Calculated properties

Within WC, AlRuSc<sub>2</sub> in Fm-3m (lattice fixed to that of Sc<sub>2</sub>RuCo) is found to have an average DOS within approximately ±0.2 eV of the Fermi level of 0.507 states/eV per atom and an average electron speed at the Fermi level of 4.814 10⁵ m/s. Within DFT-HSE06, InYSi<sub>2</sub>O<sub>7</sub> in C2 is found to have a density of 4.511 g cm⁻³, a mean nearest-neighbor separation of 1.728 Å, an a-axis length of 6.751 Å, a cell length b of 8.787 Å, a unit-cell edge length c of 4.714 Å and a conventional unit cell angle β of 101.8 degrees. Within DFT-r2SCAN, D019 SnNi<sub>3</sub> (under biaxial strain of +0.8% in the (0001) plane) is found to have an average DOS within approximately ±0.2 eV of the Fermi level of 0.580 states/eV per atom, an E<sub>strain</sub> of 1.661 meV atom⁻¹ and a ⟨σ<sub>∥</sub>⟩ (tension positive) of 2.586 GPa. Within DFT-r2SCAN, CaCd2Zn2Te5 in Imm2 is found to have a min. optical phonon freq. at Γ (imag. as negative) of 18.29 cm^-1, an average high-frequency dielectric constant of 6.770 and a directionally averaged long-wavelength refractive index of 2.602. Within DFT-r2SCAN, Au<sub>2</sub>Sc<sub>2</sub>Sr<sub>3</sub>O<sub>5</sub>Se<sub>2</sub> in I4/mmm is found to have an enthalpy of formation of -2.54 eV per atom. Within DFT-r2SCAN, Ag<sub>2</sub>CuSr<sub>3</sub>As<sub>3</sub> in R32 (under biaxial strain of -2% in the (10-10) plane) is found to have an average DOS within approximately ±0.2 eV of the Fermi level of 0.124 states/eV per atom, an E<sub>strain</sub> of 7.357 meV atom⁻¹ and a ⟨σ<sub>∥</sub>⟩ (tension positive) of -2.516 GPa. GaBNP in P3m1 (P = 2 GPa) was studied in DFT-r2SCAN, where its a-axis length equals 3.176 Å, its unit-cell edge length c equals 5.342 Å, its density equals 4.465 g cm⁻³, its mean nearest-neighbor separation equals 1.774 Å, its shortest P–neighbor distance in the first coordination shell equals 1.974 Å and its maximum first-shell P–neighbour separation r<sub>max</sub> equals 1.974 Å. Within DFT-PBEsol, ferroelectric NbLiO<sub>3</sub> in R3c (+1.2% [0001] uniaxial strain) (remark: without LO-TO splitting) is found to have a highest optical phonon frequency at Γ of 873 cm^-1. As measured, unstrained NbLiO3 (R-3) has a highest zone-centre phonon of 738 cm⁻¹ (powder, Raman scattering).